| formula | case | method | highest spin moment of any atom [μ_B] | total energy relative to the FM-initialised calculation [meV per Ni atom] | lab value |
|---|---|---|---|---|---|
| gaspéite (NiCO3) | spins alternating (0001) planes | PBE | 1.555 | -33.39 | NiCO3 (R-3c): ordered moment 1.9 μB (for Ni, at 4.5 K, by neutron diffraction, on a powder) |